Ga$_2$TeSe in P3m1, two-dimensional structure, number of layers: 1
functional: PBE+D3(BJ)
remark: doubtful
E$_{vac}$ − E$_{VBM}$: 5.4 eV

WNbS$_2$Se$_2$ in Cm
functional: PBE+D3(BJ)
cell length a: 12.27 Å
lattice parameter b: 3.291 Å
c: 5.713 Å
ρ$_{calc}$: 7.274 g/cc
mean distance to the closest neighbouring atom: 2.460 Å
∠(a, c) of the conventional cell: 99.09 deg

HgCdSe$_2$ in P3m1
functional: PET-OMAD-S (machine-learned potential)
formation enthalpy: -0.4 eV/atom

Zr$_4$HfN$_5$(010) surface in Immm, film 4.5 angstroms in thickness
functional: vdW-DF
work function: 2.1 eV

Bi$_2$FeSe$_4$ in R$\bar{3}$m, two-dimensional structure, number of layers: 1
functional: rev-vdW-DF2
mean distance to the closest neighbouring atom: 2.765 Å
vertical distance between the top and bottom atoms: 10.05 Å
cell length a: 4.011 Å

zinc-blende InAs in F-43m
functional: PBE+D4
cell volume per atom: 29 Å³ per atom
experiment: volume 27.79 Å³/atom (diffraction)

In$_2$SeS in Pmn2$_1$
functional: PBEsol+D3
electron effective mass: 0.22 m_0

hafnium tetrachloride in P$\bar{1}$, neutral vacant chlorine site ($\mathrm{Va_{Cl}}$) (2-fold site), 30 atoms per supercell
functional: DFT (LDA)
calculated widest DOS gap near the Fermi level E$_F$: 2.574 eV
calculated energy separation between the highest filled and lowest empty states: 0.617 eV